Computed values

Compound, Space group, Theory, Theoretical band gap with spin-orbit coupling [eV], experiment
orthorhombic CuAu, "Imma, No. 74", DFT-r2SCAN, 0.00, -
orthorhombic TaSe₃, "Pmmn, No. 59", DFT-HSE06, 0.00, "TaSe3 (P21/m): band gap 0 eV (a metal, no gap)"
tetragonal InGa₅Sn, "P4/mmm, No. 123", DFT-r2SCAN, 0.00, -
orthorhombic Ti₃Ru₄Sn, "Pmmm, No. 47", DFT-HSE06, 0.00, -
rhombohedral Li₄TaNb₃O₁₂, "R3, No. 146", DFT-HSE06, 4.99, "LiNb0.75Ta0.25O3 (alloy, R3c): band gap 4.1 eV (diffuse reflectance)"
orthorhombic ZnPbP₁₄, "Pnma, No. 62", DFT-HSE06, 1.92, -
tetragonal Pd₂AuSb, "P4/mmm, No. 123", DFT-r2SCAN, 0.00, -
Pd4Pt3Zn2, C2/m, DFT-r2SCAN, 0.00, -
Pd2PtSb, F-43m, DFT-r2SCAN, 0.00, -
orthorhombic BiSn₂Te₄, "Fdd2, No. 43", DFT-HSE06, 0.00, -
monoclinic MgAg₂Au₂, "C2/m, No. 12", DFT-r2SCAN, 0.00, -
tetragonal InAlSe₂, "I4/mcm, No. 140", DFT-HSE06, 0.00, -
orthorhombic TaNbAu₂, "Cmm2, No. 35", DFT-r2SCAN, 0.00, -
orthorhombic Zr₆CoPt₂, "Amm2, No. 38", DFT-r2SCAN, 0.00, -
tetragonal Rb₂PuO₅, "P4/mmm, No. 123", DFT-r2SCAN, 0.00, -
A15 Ti₃Ir, "Pm-3n, No. 223", DFT-r2SCAN, 0.00, "band gap 0 eV (A15, a metal, no gap)"
monoclinic Ca₈PtAu₂, "C2/m, No. 12", DFT-r2SCAN, 0.00, -
monoclinic Tl₅TaSe₆, "C2/m, No. 12", r²SCAN+rVV10, 0.00, -
orthorhombic BaPtGa₂, "Cmcm, No. 63", DFT-r2SCAN, 0.00, -
orthorhombic CoNi₂Pt, "Pmm2, No. 25", DFT-r2SCAN, 0.00, -
orthorhombic CoPt₂S₄, "Imma, No. 74", DFT-HSE06, 0.00, -
hexagonal BaHg₂, "P6/mmm, No. 191", DFT-r2SCAN, 0.00, -
orthorhombic LaY₂Mg₃Ir₂Pt, "Amm2, No. 38", DFT-r2SCAN, 0.00, -
Fe3CoPt4, Pmma, DFT-r2SCAN, 0.00, -